First-principles data

In₃AsSSe₂ (100) (Pmn2₁), 8.2 Å slab; r2SCAN+D3(BJ)-ATM; E_vac − E_CBM: 4.3 eV
Pb₅S₂I₆ (C2/m), two-dimensional structure, layer count 3; HSE12s; E_vac − E_CBM: 3.9 eV
TiHfCN (P4mm); HSE06; N(E) within ~0.4 eV of EF: 0.217 states/eV per atom
Si₅CGe₄ (P1), As_Ge center (site 4 of 4), on 1 of 12 sublattice sites; r2SCAN; N(E) within ~0.4 eV of EF: 0.094 states/eV per atom
TaMn, (110)-cut slab, thickness ~13 Å, Ru replacing the outermost Mn atoms; HSE12; theoretical band gap Eg: 0.0 eV
K2TeS3 (P21/c), Nb substituting for Te, 1 in 4; r2SCAN (remark: doubtful: the moment doesn't fit the electron count, so bands are partly filled on this k-mesh); total magnetization of the cell: 0.502 μ_B; max. atomic spin moment ms: 0.166 μ_B
Ag3PS4 (Pmn21), In substituting for Ag (site 1 of 2), 1 in 12; r2SCAN; theoretical widest gap in the density of states around EF: 1.804 eV; theoretical HOMO-LUMO gap: 1.804 eV; vs experiment: undoped Ag3PS4 (Pmn21): band gap 2.43 eV (powder, diffuse reflectance)
CdHgSe2 (Cm); HSE06; theoretical minimum vertical band gap: 0.596 eV
Mn₃Fe₂Si₃ (P6₃/mcm), Bi_Si center, with 16.7% bismuth; optB88-vdW; N(E) within ~0.4 eV of EF: 0.809 states/eV per atom; spin polarization near the Fermi level: -35.61 %; total magnetization of the cell: 22.59 μ_B; max. atomic spin moment ms: 3.198 μ_B
CdHg₂S₃ (010) (Cc), 12.4 Å slab; r2SCAN; γ_surf: 0.3 J m-2
wolframite nickel tungsten oxide, Al_W center, with 12.5% aluminum; r2SCAN (remark: not the ground state; doubtful); total magnetization of the cell: 17 μ_B
Fe5B2Ga (I4/mcm); MVS; theoretical band gap Eg: 0.0 eV
chalcopyrite silver gallium disulfide (I4̄2d), Cu_Ag center, on 1 of 8 sublattice sites; BEEF-vdW (remark: doubtful: it includes the strain energy of another functional's geometry); substitution energy E_sub: 0.0 eV
Y₁₀In₃Te₃ (P6̄2m), neutral In_Y center (next to 2 In, 3 Te and 10 Y), relative to the pure elements, supercell of 32 atoms; PET-OMAD-S (machine-learned potential); E_f: 1.0 eV
Sc₂Pd₂Pb (P4/mbm); r2SCAN; a-axis length: 7.642 Å; length of lattice vector c: 3.340 Å
La6CuSe5 (C2/m), neutral La vacancy (site 2 of 2), 36-atom cell, from the pure elements; r2SCAN; E_f: 2.7 eV
Ni₃CuAl₂ (P4/mmm); HSE06; atomic volume: 12 A^3/atom
Ba2Pd3Ga4Sn (C222); r2SCAN+SOC; N(E) within ~0.4 eV of EF: 0.517 states/eV per atom
Ti₄W₄C₅ (R3m), Hf_Ti center (3-fold site), on 1 of 8 sublattice sites; PBEsol; N(E) within ~0.4 eV of EF: 0.455 states/eV per atom
NiGe4 (P4/nbm), (101) surface, 7.6 Å film; LDA (remark: doubtful: it includes the strain energy of another functional's geometry); γ_surf: 0.7 J m-2
Sc₅IrPt₄ (P4/mmm), neutral v_Pt center (14-fold site), relative to the pure elements, supercell of 40 atoms; r2SCAN; E_f: 2.5 eV
Ir₄CoAl₅ (110) (P4/mmm), 4.2 Å slab; HSE12s; electron work function: 4.9 eV
Nb₄CrN₅ (I4/m); OFR2; theoretical band gap Eg: 0.0 eV
Sr2ZnGeN (P21/m), (010) surface, 5.6 Å film; PET-OMat-S (machine-learned potential); γ_surf: 0.8 J m-2